Calculated properties

* orthorhombic cesium metavanadate [Pbcm]: AM05 (remark: it relaxed far from the starting structure) lattice constant a 5.969 Å, lattice constant b 13.361 Å, lattice constant c 5.698 Å [experimental value: a = 5.393, b = 12.249, c = 5.786 Å (diffraction, on the paper's own axes)]
* α-potassium nitrate [Pnma]: HSE06 hybrid DFT electronic permittivity 1.98
* huebnerite manganese tungstate: PBE+D3 (remark: D3 may have made this false) highest phonon at Γ with LO-TO splitting 791 cm⁻¹
* YInO3 [P63cm]: HSE06+D3 calculated band gap 3.69 eV [experimental value: band gap = 3.8 eV (powder, diffuse reflectance edge)]
* cubic terbium iron garnet [Ia-3d]: PBE+D3 bulk modulus 154 GPa
* Ti2Ga [P63/mmc]: revPBE magnetic moment 0.00 μB/atom
* Ag2MoO4 [Fd-3m]: PBE+D3 (remark: D3 may have made this false; the highest of several) LO phonon at Γ 837 cm⁻¹
* rock-salt barium selenide [Fm-3m]: DFT (PBE) volume 36.9 Å³/atom [experimental value: volume = 35.94 Å³/atom (diffraction)]
* α-lanthanum sulfide: BEEF-vdW calculated band gap 1.23 eV [experimental value: La2S3 (phase not stated): band gap = 2.77 eV]
* chalcopyrite CuInS2 [I-42d]: r2SCAN meta-GGA calculated band gap 0.32 eV [experimental value: band gap = 1.5 eV (chalcopyrite, 298 K)]
* orthorhombic Cs2CuNbSe4 [Fddd]: r2SCAN+D4 lattice constant a 5.784 Å, lattice constant b 14.604 Å, lattice constant c 25.528 Å [experimental value: a = 5.804, b = 14.486, c = 25.418 Å (293 K, X-ray diffraction, on the paper's own axes)]
* A15 Nb3Pb [Pm-3n]: r2SCAN meta-GGA formation energy 0.03 eV/atom [experimental value: formation enthalpy = -41.6 kJ/mol, or -0.1078 eV/atom (high-temperature direct synthesis calorimetry)]
* C15 ZrZn2: revTPSS volume 16.1 Å³/atom [experimental value: volume = 16.86 Å³/atom (diffraction)]
* cubic ZrIr [Pm-3m]: r2SCAN+D3 spin moment of Ir 0.00 μB
* monoclinic K3Ta2AsSe11 [Cc]: revPBE formation energy -0.70 eV/atom
* cubic Cr3Ir [Pm-3n]: vdW-DF2 longitudinal speed of sound 5.27 km/s, transverse speed of sound 2.81 km/s, Debye temperature 389 K [experimental value: Debye temperature = 449 K (A15)]
* rock-salt LaS [Fm-3m]: r2SCAN+D3 lattice constant a 5.859 Å [experimental value: a = 5.84 Å (rock-salt)]
* rhombohedral silver orthoperiodate [R-3c], with r2SCAN cell and atomic positions: DD-r2SCANH (remark: without spin–orbit coupling, which may invert its bands) calculated band gap 1.36 eV [experimental value: band gap = 1.4 eV (optical)]
* CsCl-type ammonium chloride [P-43m]: BLYP volume 10.4 Å³/atom
* Pb3(B3O7)(NO3) [Pnma]: HSE06 hybrid DFT calculated band gap 4.57 eV
* galaxite (manganese aluminate): vdW-DF3-opt2 (remark: in its own antiferromagnetic order) magnetic moment 0.00 μB/atom
* orthorhombic calcium metatantalate: HSE06+D3 formation energy -3.13 eV/atom
* zircon-type scandium phosphate [I41/amd]: r2SCAN+D3 (remark: the highest polar mode's) TO phonon at Γ 1080 cm⁻¹
* monoclinic cerium phosphate [P21/c]: HSE06+D3 volume 12.3 Å³/atom [experimental value: volume = 12.48 Å³/atom (diffraction)]
* hexagonal osmium [P63/mmc]: r2SCAN+D3 bulk modulus 441 GPa [experimental value: bulk modulus = 405 GPa (300 K, resonant ultrasound spectroscopy and pulse-echo)]
* chalcostibite copper antimony disulfide, r2SCAN+rVV10 optimized structure: B3LYP calculated band gap 2.04 eV [experimental value: band gap = 1.5 eV]
* alpha-tin: DFT-LDA TO phonon at Γ 185 cm⁻¹, LO phonon at Γ 185 cm⁻¹ [experimental value: zone-centre TO phonon = 5.897 THz (α (diamond)), zone-centre LO phonon = 200 cm⁻¹ (298 K, semiconducting form)]
* layered LiCoO2 [R-3m]: r2SCAN0 highest phonon at Γ with LO-TO splitting 770 cm⁻¹
* bunsenite (nickel oxide): r2SCAN+rVV10 elastic constant C33 419 GPa, elastic constant C44 80.6 GPa, elastic constant C66 80.6 GPa [experimental value: C44 = 105 GPa]
* perite (PbBiO2Cl), with r2SCAN cell and atomic positions: QSGW with the vertex calculated least direct gap 4.11 eV [experimental value: optical gap = 2.45 eV (at an unstated temperature, by diffuse reflectance, on a powder)]
* delta3-molybdenum mononitride: r2SCAN+D4 formation energy -0.59 eV/atom [experimental value: MoN (phase not stated): formation enthalpy = -17 kcal/mol]
* wulfenite (lead molybdate) [I41/a]: DFT (PBE) highest phonon at Γ with LO-TO splitting 862 cm⁻¹